Simulation summary

## CoNiCdGe [#99]
PBEsol results
lattice parameter a: 2.845 angstrom
c: 6.518 angstrom
ρ$_{calc}$: 9.529 g/cm3
mean distance to the closest neighbouring atom: 2.499 angstrom
separation of the closest pair of atoms: 2.386 angstrom

## Ta$_2$W$_2$Mo [#8]
r²SCAN results
lattice parameter a: 13.20 angstrom
b-axis lattice constant: 4.527 angstrom
c: 2.807 angstrom
ρ$_{calc}$: 16.51 g/cm3
mean distance to the closest neighbouring atom: 2.755 angstrom
β angle of the conventional unit cell: 98.23 degrees

## SnSiGe$_2$ [#160], antimony replacing silicon (site 2 of 2), 1 in every 8 substituted
PBEsol results
lattice parameter a: 4.159 angstrom
c: 40.55 angstrom
average nearest-neighbor distance at the 4-coordinate dopant site: 2.686 angstrom
relative change in volume per atom: 2.049 %

## Cu2InGaO4 [P-3m1]
PBEsol results
lattice parameter a: 3.129 angstrom
c: 11.52 angstrom
ρ$_{calc}$: 6.384 g/cm3
mean distance to the closest neighbouring atom: 1.896 angstrom
separation of the closest pair of atoms: 1.831 angstrom

## Mg$_3$Zn$_2$O$_5$ [#166]
PBEsol results
lattice parameter a: 2.997 angstrom
c: 36.63 angstrom

## Ti2NO [R-3m]
PBEsol results
lattice parameter a: 2.985 angstrom
c: 14.78 angstrom

## Ga$_4$Al$_4$As$_3$Sb$_5$ [#1], tellurium replacing antimony (site 5 of 5), 1 in every 10 substituted
PBE results
lattice parameter a: 4.301 angstrom
b-axis lattice constant: 7.401 angstrom
c: 14.60 angstrom
average nearest-neighbor distance at the 4-coordinate dopant site: 2.776 angstrom
relative change in volume per atom: 0.617 %

## Sn2PbSi [Pmm2], In substituting for Pb, 25% In
PBEsol results
lattice parameter a: 4.303 angstrom
b-axis lattice constant: 4.490 angstrom
c: 6.501 angstrom
average nearest-neighbor distance at the 4-coordinate dopant site: 2.699 angstrom
relative change in volume per atom: -1.728 %

## Sn$_3$SiGe$_2$ [#44], arsenic replacing germanium (next to 2 Ge and 2 Sn), 25% As-doped
PBEsol results
lattice parameter a: 4.261 angstrom
b-axis lattice constant: 4.425 angstrom
c: 17.91 angstrom
average nearest-neighbor distance at the 4-coordinate dopant site: 2.624 angstrom
relative change in volume per atom: 0.953 %

## B2 AgSc
PBEsol results
lattice parameter a: 3.385 angstrom
ρ$_{calc}$: 6.544 g/cm3
mean distance to the closest neighbouring atom: 2.931 angstrom
separation of the closest pair of atoms: 2.931 angstrom
observed: a = 3.412 Å (experimental lattice constant quoted from earlier work)

## CaHgOS [#186], fluorine replacing oxygen, (0001) biaxial strain ε$_∥$ = +1.6% (ordered-cell indexing), 12.5% F
PBEsol results
lattice parameter a: 3.895 angstrom
c: 12.16 angstrom
average nearest-neighbor distance at the 4-coordinate dopant site: 2.558 angstrom
relative change in volume per atom: 1.274 %

## FeSb$_3$ skutterudite
PBE results
lattice parameter a: 9.179 angstrom
observed: a = 9.212 Å (skutterudite)

## ScInAlN$_3$ [#156]
PBEsol results
lattice parameter a: 3.122 angstrom
c: 7.612 angstrom
ρ$_{calc}$: 5.913 g/cm3
mean distance to the closest neighbouring atom: 2.171 angstrom
average distance d$_{avg}$ from In to the 6 nearest atoms: 2.291 angstrom

## Mo$_3$VS$_8$ [#44], tungsten replacing molybdenum (site 2 of 2), 1 in every 6 substituted
PBE+D3(BJ) results
lattice parameter a: 3.149 angstrom
b-axis lattice constant: 23.76 angstrom
c: 5.459 angstrom
average nearest-neighbor distance at the 6-coordinate dopant site: 2.388 angstrom
relative change in volume per atom: 0.218 %

## Cs$_2$NiO$_2$ [#139], gallium replacing nickel, 1 in every 5 substituted
PBEsol results
lattice parameter a: 4.337 angstrom
c: 13.55 angstrom
average nearest-neighbor distance at the 2-coordinate dopant site: 1.687 angstrom
relative change in volume per atom: 0.451 %

## 2H-SiC [P63mc], N substituting for C, 12.5% N
r²SCAN results
lattice parameter a: 3.061 angstrom
c: 5.042 angstrom
average nearest-neighbor distance at the 4-coordinate dopant site: 1.919 angstrom
relative change in volume per atom: -0.956 %

## Ge$_5$Si$_3$ [#8]
r²SCAN results
lattice parameter a: 14.65 angstrom
b-axis lattice constant: 3.928 angstrom
c: 6.798 angstrom

## orthorhombic ZnSiN$_2$
PBE results
lattice parameter a: 5.290 angstrom
b-axis lattice constant: 6.312 angstrom
c: 5.077 angstrom
ρ$_{calc}$: 4.760 g/cm3
mean distance to the closest neighbouring atom: 1.831 angstrom
separation of the closest pair of atoms: 1.755 angstrom
observed: a = 5.246, b = 6.28, c = 5.022 Å (powder XRD, on the paper's own axes)

## ZrCo$_2$ [#227], aluminum replacing cobalt, 1 in every 16 substituted
PBEsol results
lattice parameter a: 6.830 angstrom
average nearest-neighbor distance at the 6-coordinate dopant site: 2.430 angstrom
relative change in volume per atom: 1.477 %

## Li$_2$AuCd [#225]
r²SCAN results
lattice parameter a: 6.311 angstrom

## Ge$_2$N$_2$O [#36], hydrogen replacing oxygen, 25% H-doped
PBE results
lattice parameter a: 9.656 angstrom
b-axis lattice constant: 5.867 angstrom
c: 5.197 angstrom
average nearest-neighbor distance at the 2-coordinate dopant site: 1.776 angstrom
relative change in volume per atom: 2.466 %

## AgCuAl$_2$ [#160]
PBE results
lattice parameter a: 2.886 angstrom
c: 25.94 angstrom

## WC-type NbN, oxygen replacing nitrogen, 1 in every 18 substituted
PBEsol results
lattice parameter a: 2.933 angstrom
c: 2.860 angstrom
average nearest-neighbor distance at the 6-coordinate dopant site: 2.236 angstrom
relative change in volume per atom: 0.106 %

## SiGe [#53], -3% biaxial strain in the (001) plane
PBEsol results
lattice parameter a: 3.813 angstrom
b-axis lattice constant: 7.626 angstrom
c: 5.681 angstrom